Calculated properties

SCAN+rVV10 gives Hf1 Mo1 Si1 (space group Pnma, #62) a calculated band gap of 0.00 eV.
HSE06 gives the (110) surface of Mg4ZrAg5 (space group P4/mmm) (9.0 Å film) a calculated band gap of 0.00 eV.
HSE06 predicts that Au2 Ca1 Sr2 (space group P4/mbm, #127) has a calculated band gap of 0.00 eV.
r2SCAN gives the (010) surface plane of Al1 Au1 Ca1 Sr1 (space group Amm2, #38) (thickness t = 4.4 Å) a calculated band gap of 0.00 eV.
HSE12s gives a (11-20) film of Fe2 La1 Si1 (film thickness ~8 Å, plane indexed on the ordered lattice, Mn replacing the outermost Fe atoms) a calculated band gap of 0.00 eV.
LDA gives YScInN3 (space group P4/nmm) a calculated band gap of 0.38 eV.
HSE06 gives the (010) surface of Y5S6 (space group C2/m) (5.8 Å film) a calculated band gap of 0.00 eV.
LDA predicts that the (110) surface plane of Au1 Sb1 (space group Fm-3m, #225) (thickness t = 4.0 Å) has a calculated band gap of 0.00 eV.
PBEsol gives Au8 Cu1 Ti1 (space group C2/m, #12) a calculated band gap of 0.00 eV.
HSE06 gives the (001) surface of Rh2Cu5 (space group C2/c) (10.0 Å film) a calculated band gap of 0.00 eV.
HSE06 predicts that Ni3Sn (space group P63/mmc) has a calculated band gap of 0.00 eV. In the lab, it shows a band gap of 0 eV (a metal, no gap).
HSE06 gives C2 Hf1 Si1 Zr3 (space group Cmcm, #63) a calculated band gap of 0.00 eV.
HSE03 predicts that Sc8Te (space group P-62m) has a calculated band gap of 0.00 eV.
r2SCAN gives the (110) surface plane of Al2 Pd1 (space group Fm-3m, #225) (thickness t = 10.4 Å) a calculated band gap of 0.00 eV.
HSE03 gives Ag2 Au1 In2 Pd2 (space group C2/m, #12) a calculated band gap of 0.00 eV.
HSE06 predicts that the (110) surface plane of Al1 Rb1 S2 (space group Ama2, #40) (thickness t = 7.8 Å) has a calculated band gap of 3.55 eV.
HSE06 predicts that the (110) surface plane of Ga1 Ir2 Zn1 (space group P4/mmm, #123) (thickness t = 12.7 Å) has a calculated band gap of 0.00 eV.
HSE06 gives the (11-20) surface plane of Ba1 Be1 H1 P1 (space group P3m1, #156) (thickness t = 13.9 Å) a calculated band gap of 2.12 eV.
vdW-DF-cx gives Al2 S3 (space group I4_1md, #109) a calculated band gap of 3.17 eV. In the lab, Al2 S3 (P61) shows a band gap of 4.1 eV.
HSEsol gives the (010) surface plane of Ge1 In1 La2 (space group Amm2, #38) (thickness t = 9.2 Å) a calculated band gap of 0.00 eV.
r2SCAN+D3(BJ) predicts that the (100) surface of CaY2O2 (space group I4/mmm) (3.9 Å film) has a calculated band gap of 0.00 eV.
HISS predicts that the (110) surface plane of Rh1 Ru4 Sc5 (space group P4/mmm, #123) (thickness t = 6.7 Å) has a calculated band gap of 0.00 eV.
HSEsol gives a (10-10) film of Ba7 Ca1 Sr4 (film thickness ~12 Å, plane indexed on the ordered lattice, Rb replacing the outermost Ba atoms) a calculated band gap of 0.00 eV.
HSE06 predicts that the (110) surface plane of Co1 Nb4 Ru5 (space group C2/m, #12) (thickness t = 11.9 Å) has a calculated band gap of 0.00 eV.
LDA gives the (0001) surface of CaZrO3 (space group R-3) (10.1 Å film) (remark: doubtful: the pseudopotential, basis or grid may have caused an error) a calculated band gap of 4.15 eV.
HSEsol predicts that a (10-10) film of Ca1 Sn2 (roughly 12 Å in thickness, outermost Sn sites occupied by Pb) has a calculated band gap of 0.00 eV.
PBEsol predicts that the (100) surface plane of As3 B1 Ga2 (space group I-4m2, #119) (thickness t = 3.8 Å) has a calculated band gap of 0.95 eV.
r2SCAN predicts that F8 Pd1 Pt1 (space group Imm2, #44) has a calculated band gap of 1.01 eV.
LDA gives the (10-10) surface plane of V2 W1 (space group P6_3/mmc, #194) (thickness t = 4.2 Å) a calculated band gap of 0.00 eV.
MS0 gives the (0001) surface of Nb3Se4 (space group P63/m) (8.6 Å film) a calculated band gap of 0.00 eV. When bulk Nb3Se4 (Nb3Te4 type, P63/m) is measured, the band gap is 0 eV (a metal, no gap).
HSE06 predicts that the (100) surface of SrO3 (space group Aea2) (11.7 Å film) has a calculated band gap of 4.34 eV.
r2SCAN gives the (10-11) surface of La2Pd6In (space group P-3m1) (11.6 Å film) a calculated band gap of 0.00 eV.